We ran rev-vdW-DF2+U on Cu$_{2}$ZnSiSSe$_{3}$ (P1) and found that its directionally averaged hole effective mass (harmonic mean) is 0.375 m₀.

When MgBeZn3Se5 (Imm2) is calculated with r2SCAN, the directionally averaged hole effective mass (harmonic mean) is 0.387 m₀.

When C$_{6}$H$_{9}$AlF$_{3}$NO (P2$_{1}$/c) is calculated with r2SCAN+D3(BJ) (remark: doubtful: two programs disagree under rVV10), the directionally averaged hole effective mass (harmonic mean) is 3.619 m₀.

When Tl$_{2}$YBiS$_{4}$ (P2/m) is calculated with PBEsol, the directionally averaged hole effective mass (harmonic mean) is 0.391 m₀, the modulus of rigidity (Hill average) is 26.48 GPa, the E$_{Hill}$ is 67.49 GPa, the Poisson's ratio (Hill) is 0.274 and the longitudinal wave speed c$_{L}$ in a polycrystal is 3.551 km/s.

Experiment gives unstrained SiC (phase not stated) a hole mass of 1 m_e (mean value). When silicon carbide (SiC) (P3m1) (+0.75% shear strain between [11-20] and [0001]) is calculated with LDA, the directionally averaged hole effective mass (harmonic mean) is 0.590 m₀, the strain energy is 0.296 meV/atom and the shear stress is 1.236 GPa.

We ran SCAN+rVV10 on C$_{3}$H$_{3}$BrN$_{2}$O$_{3}$ (P2$_{1}$/m) and found that its directionally averaged hole effective mass (harmonic mean) is 2.604 m₀.

We ran LDA on hcp argon and found that its directionally averaged hole effective mass (harmonic mean) is 2.009 m₀.

We ran HSE06 on SrIn2SnO6 (R-3) (+0.5% biaxial strain in the (0001) plane) (remark: doubtful) and found that its directionally averaged hole effective mass (harmonic mean) is 1.753 m₀.

When CdBiAsO$_{5}$ (P-1) (+1.5% biaxial strain in the (001) plane) is calculated with PBEsol (remark: doubtful), the directionally averaged hole effective mass (harmonic mean) is 2.590 m₀.

We ran PBEsol on Sr$_{2}$In$_{2}$O$_{2}$S$_{3}$ (C2/m) (remark: doubtful) and found that its directionally averaged hole effective mass (harmonic mean) is 1.654 m₀.

When C$_{5}$N$_{4}$ (R3c) (+2% biaxial strain in the (11-20) plane) is calculated with r2SCAN+D3(BJ) (remark: doubtful: two programs disagree under rev-vdW-DF2), the directionally averaged hole effective mass (harmonic mean) is 2.865 m₀.

As measured, unstrained FeBO3 (R-3c) has an ordered moment of 4.7 μB (for Fe, at 77 K). When calcite-type FeBO3 (R-3c) (-2% uniaxial strain along [0001]) is calculated with PBEsol, the directionally averaged hole effective mass (harmonic mean) is 0.872 m₀, the highest spin moment of any atom is 3.793 Bohr magnetons, the strain energy is 2.246 meV/atom and the uniaxial stress (tension positive) is -3.776 GPa.